Calculated properties

* Au1 Cu3 (space group I4/mmm, tetragonal): r2SCAN current spin polarisation (positive for majority spin) 0.00 %, minimum directional plasma frequency 7.86 eV, largest plasma energy ħω_p along any direction 8.73 eV, ρλ product 8.2 10⁻¹⁶ Ω m², resistivity times electron mean free path along the axis where the product is smallest 7.3 10⁻¹⁶ Ω m², highest ρλ among the transport axes 8.8 10⁻¹⁶ Ω m²
* ZnAl2TiN4 (space group Pc): r2SCAN mass density 4.15 g cm⁻³, E_hull (compound itself excluded from the hull) 21 meV per atom, cohesion energy 5.39 eV/atom
* Bi1 Hf2 Ir1 Pt1 Sn1 (space group Pmm2, orthorhombic): r2SCAN net magnetic moment μ 0.0 μ_B/atom
* Fe2 Hg1 O4 (space group Fd-3m, cubic), temperature: 300, grain: 50, mass of: Hg, mass: 112.4: Boltzmann equation in r2SCAN+U, with Hg's mass set to 112.4 r2SCAN+U BTE mode-averaged phonon linewidth normalized by frequency at 300 K with mass substitution on one element 3.41 %, interband tunnelling share of the lattice thermal conductivity at 300 K (Boltzmann equation, r²SCAN+U, modified mass for one element) 13.05 %, four-phonon scattering fraction for heat-carrying phonons at 300 K (BTE, r2SCAN+U, one element's mass changed) 12.6 %, mean free path above which phonons carry half of the heat at 300 K (Boltzmann transport equation, r²SCAN+U, altered mass for one element) 12.9 nm
* thortveitite-type Sc2Si2O7, temperature: 300: Boltzmann equation in r2SCAN BTE-calculated mean phonon thermal conductivity κph at 300 K using the r²SCAN functional 10.55 W/m-K, minimum over directions of the lattice thermal conductivity κl at 300 K from r2SCAN Boltzmann transport 9.48 W/m-K, anisotropy factor κ_lat(max)/κ_lat(min) at T = 300 K from the BTE with the r2SCAN meta-GGA 1.25, average phonon linewidth-to-frequency ratio at 300 K from the Boltzmann transport equation with r2SCAN 1.85 %, r2SCAN BTE coherent share of κ_lat at 300 K 3.91 %; vs observed: thermal conductivity 9.3 W/(m K) (polycrystal, 295 K, steady-state thermoreflectance)
* GaSbCl6 (space group P21/c): HSE06+D3 net magnetic moment μ 0.0 μ_B/atom
* ordered Cs0.5Li0.5ZnBr3 (space group P1, triclinic): GW (G0W0@r2SCAN) computed band-gap energy 6.3 eV
* Al1 Hg2 K1 Te4 (space group I222, orthorhombic): HSE06 computed lowest direct bandgap 1.97 eV
* Cs1 Dy1 Sb2 Te5 (space group Pnma, orthorhombic): r2SCAN+rVV10 G-modulus 14 GPa, Young's modulus (Y) 37 GPa
* F6 Rb3 Tb1 (space group I4/mmm, tetragonal): HSE06 (remark: 4f levels left out) computed band-gap energy 6.8 eV
* Cu3 Ge1 O4 (space group C2/m, monoclinic): r2SCAN+U E_f -1.1 eV/atom
* H1 Li2 O2 Sc1 (space group P-3m1, trigonal): r2SCAN B0 82 GPa
* Cu2 O7 V2 (space group P21/c, monoclinic): r2SCAN+U mass density 4.21 g cm⁻³, E_hull (compound itself excluded from the hull) 18 meV per atom; vs observed: Cu2 O7 V2 (β (ziesite), C2/c): density 3.86 g/cm³ (measured specific gravity, synthetic)
* Na2Ca5Si4S8 (space group P-3m1), (0001) surface: r2SCAN+rVV10 VBM depth below vacuum 1.4 eV
* Br2 Hf1 (space group P63/mmc, hexagonal): HSE06+D3 average volume per atom 23 Å³/atom
* F1 O7 Ta3 (space group Cmmm, orthorhombic): r2SCAN B0 256 GPa